DFT results

According to r²SCAN, DyTcB2 (space group Pnma) has a mean atomic volume of 13 Å^3/atom. According to MS2, Ca2CdZnZr2Ti2O12 (space group #77) has a mean atomic volume of 12 Å^3/atom. According to r²SCAN, Ge2Si2O7 (space group #5) has a mean atomic volume of 11 Å^3/atom. According to PBEsol, L12 VCo3 has a mean atomic volume of 10 Å^3/atom. In the lab, VCo3 (P6/mmm) shows a volume of 11.21 Å³/atom (diffraction). According to r²SCAN, W2Co3Ge (space group #194) has a mean atomic volume of 12 Å^3/atom. According to r²SCAN, Sb2O3 (space group #167) has a mean atomic volume of 22 Å^3/atom. Experiment gives Sb2O3 (Fd-3m) a volume of 17.17 Å³/atom (diffraction). At the r²SCAN level, Ba2TiSnO6 (space group Fm-3m) shows a mean atomic volume of 13 Å^3/atom. According to r²SCAN, LaRuGeF (space group P4/nmm) has a mean atomic volume of 18 Å^3/atom. At the PBEsol level, Ni3ZnAl6 (space group #164) shows a mean atomic volume of 14 Å^3/atom. According to r²SCAN, Sc6Zn2N (space group #148) has a mean atomic volume of 19 Å^3/atom. At the r2SCAN+rVV10 level, WTeO6 (space group #148) shows a mean atomic volume of 12 Å^3/atom. According to r²SCAN, V5CuB6 (space group Amm2) has a mean atomic volume of 9 Å^3/atom.